First-principles data

Crystal, Space group, Case, Functional, Result, experiment
W2OsN, P6_3/mmc, -, "Meep, on r²SCAN", ER of the wire-grid polarizer (WGP) at 365 nm 51.3 dB; WGP transmission T (λ = 365 nm) 54 %, -
Zn3In2F8, C2/m, -, r²SCAN+rVV10, volume per atom 16 Å³/atom, -
Au5CdSi, P4/mmm, -, r2SCAN, B0 131 GPa, -
MgGa2N2, R-3m, "start: r²SCAN, carriers: holes", G0W0@r²SCAN, "hole mass mh at the G_0W_0 level (min. over directions) 0.18 m_e; mh* (G0W0, heaviest direction) 5.96 m_e; assured G0W0 hole DOS effective mass 1.96 m_e; Nv*K* (holes, G_0W_0) 7.7; assured Nv*K* for holes from single-shot GW 7.7", -
WSeS, Pm, -, HSE06, calculated band gap 1.6 eV, "WSeS (P3m1): optical gap 1.89 eV (film, 1 layer, 4 K, reflectance contrast and photoluminescence)"
perovskite GdNiO3, Pnma, -, r2SCAN, volume per atom 11 Å³/atom, -
RaThHg2Pb2, P-6m2, -, PBEsol, net magnetic moment μ 0.0 Bohr magnetons per atom, -
LaMgZnNbN4, P1, -, "r²SCAN with independent particles and HSE06's gap, at 589 nm", optical birefringence at λ = 589 nm (provided ħω is below the direct bandgap) 0.035; refractive index n at 589 nm (below the direct band gap) 2.64, -